Calculated properties

At the SevenNet-l3i5 (machine-learned potential) level, PtIr4Ti [F-43m, no. 216] (remark: without LO-TO splitting) shows a highest phonon wavenumber at q = 0 (without LO–TO splitting) of 225 cm^-1.
According to SevenNet-l3i5 (machine-learned potential), SnGa2Sr3Ge [Imm2, no. 44] has an atomic volume of 30 A^3/atom.
At the HSEsol level, RhBaGeSi2 [I4mm, no. 107] shows an atomic volume of 19 A^3/atom.
According to r2SCAN, Ca2Br7Cl [P1, no. 1] (remark: doubtful: two programs disagree under PBEsol) has a m_e* of 0.96 m₀.
According to PBEsol, Cu2GeS3 [Imm2] (remark: without LO-TO splitting) has a highest phonon wavenumber at q = 0 (without LO–TO splitting) of 386 cm^-1.
At the PET-MAD-S 1.6 (machine-learned potential) level, Ga4PAs2Sb [Pmm2, no. 25] shows an arithmetic mean of the Voigt and Reuss shear moduli of 39.88 GPa, an isotropic Young's modulus in the Voigt–Reuss–Hill (VRH) scheme of 98.49 GPa, a ν (Hill average) of 0.235, a Vickers hardness (empirical model) of 6.022 GPa, a longitudinal wave speed c_L in a polycrystal of 4.734 km/s and a speed of sound (shear waves, polycrystal) of 2.787 km/s.
According to N12-SX, TiHf2Se3Te3 [P3m1, no. 156] (at 0.5 GPa) has a DOS near E_F (about ±0.2 eV) of 0.155 states/eV per atom.
According to mBEEF, ZnAgAu2Sc2Mg2 [P-4m2, no. 115] has an enthalpy of formation of -0.7 eV atom⁻¹.
At the PET-MAD-S 1.6 (machine-learned potential) level, Hg2ZnAgMg2 [C2/m, no. 12] shows an enthalpy of formation of 0.0 eV atom⁻¹.
According to HSE06, PtNb [Pmma, no. 51] has a lowest optical phonon frequency at Γ (imaginary shown as negative) of 79.35 cm^-1.
At the rSCAN level, Al4P2AsSb [Amm2, no. 38] (+0.75% biaxial strain in the (001) plane) shows a theoretical VBM–CBM gap of 0.8 eV.
According to PET-OMat-S (machine-learned potential), Zn2Na2PAs [P-6m2, no. 187] has a compression modulus of 36 GPa.
According to HISS+SOC, La3CAs [Pm-3m] (on the lattice of La3CSb) has a theoretical VBM–CBM gap of 0.0 eV.
According to r2SCAN, ZrTl2F6 [P-3m1, no. 164] has a lowest optical phonon frequency at Γ (imaginary shown as negative) of 33.28 cm^-1, an ε_∞ (isotropic average) of 2.912, a n_avg (long-wavelength limit, mean over directions) of 1.706 and a birefringence Δn (n_e − n_o) of -0.036.
According to r2SCAN, Pd2Nb5Hf [Immm, no. 71] has a DOS near E_F (about ±0.2 eV) of 1.008 states/eV per atom.
According to r²SCAN+D3(BJ), ZnLiH3 [R-3c, no. 167] has an enthalpy of formation of -0.1 eV atom⁻¹.
According to DSH, ZnMg3Ge2O8 [P-3m1, no. 164] (on the lattice of Mg3ZnSi2O8) has a theoretical smallest direct gap of 7.394 eV.
At the r2SCAN level, WZrTiN3 [P-6, no. 174] (on the lattice of TiNbWN3) shows a theoretical VBM–CBM gap of 0.0 eV.
According to HSE06, Cd3HgSe4 [P-43m, no. 215] has a theoretical VBM–CBM gap of 1.0 eV.
According to PBEsol, PdPtNi2 [P4/mmm, no. 123] has a DOS near E_F (about ±0.2 eV) of 1.581 states/eV per atom, an average band velocity magnitude at E_F of 2.662 10⁵ m/s, a spin polarization ratio near the Fermi energy of -58.26 % and a largest on-site spin moment of 0.741 Bohr magnetons.
At the r2SCAN level, magnesium germanium diphosphide [P-4m2, no. 115] shows a lowest optical phonon frequency at Γ (imaginary shown as negative) of 105.6 cm^-1.
According to PBEsol, TaZrZn [Cmme, no. 67] has a ρ_calc of 10.54 g/cm3, a mean nearest-neighbor separation of 2.774 Å, a cell parameter a of 3.916 Å, a b-axis lattice constant of 4.195 Å, a c-axis lattice parameter of 12.95 Å and a mean distance between the zinc site and the 14 closest atoms of 2.967 Å.
At the SG4 level, SnPb4SeTe4 [C2/m] (+2% uniaxial strain along [001]) shows an E_strain of 1.573 meV/atom and a uniaxial stress (tension positive) of 0.815 GPa.
At the r2SCAN level, InCdTi10 [C2/m, no. 12] shows a DOS near E_F (about ±0.4 eV) of 1.222 states/eV per atom, a highest zone-center phonon frequency of the computed cell of 263.0 cm^-1 and a mixing energy relative to Ti5In and Ti5Cd in the Cmmm structure of -2.936 meV/atom.
According to r2SCAN, GaAlNaLiS4 [I-4, no. 82] has an enthalpy of formation of -1.3 eV atom⁻¹.
According to MS0, Al4SnO8 [C2/m] (remark: doubtful: it includes the strain energy of another functional's geometry) has an enthalpy of formation of -2.9 eV atom⁻¹.
At the HSE06 level, CaBa2O3 [C2/c, no. 15] shows a theoretical smallest direct gap of 4.541 eV.
At the r²SCAN+rVV10 level, Pb3Sb2S4Te2 [R-3m] shows a ρ_calc of 6.751 g/cm3, a mean nearest-neighbor separation of 2.954 Å, a cell parameter a of 4.180 Å, a c-axis lattice parameter of 60.88 Å and a mean distance between the lead site and the 6 closest atoms of 2.963 Å.
At the r²SCAN+D3(BJ)-ATM level, TaBiSr2O6 [R-3, no. 148] shows an atomic volume of 15 A^3/atom.
According to SOGGA, ScLuTe [P4/nmm, no. 129] has an atomic volume of 23 A^3/atom.
At the PBEsol level, PNO [P-4] shows a theoretical VBM–CBM gap of 4.2 eV.
According to PBEsol, indium(II) selenide [Pnnm, no. 58] (remark: without LO-TO splitting) has a highest phonon wavenumber at q = 0 (without LO–TO splitting) of 224 cm^-1. Experimentally, InSe (gamma (layered), R3m) has a highest zone-centre phonon of 227 cm⁻¹ (Raman).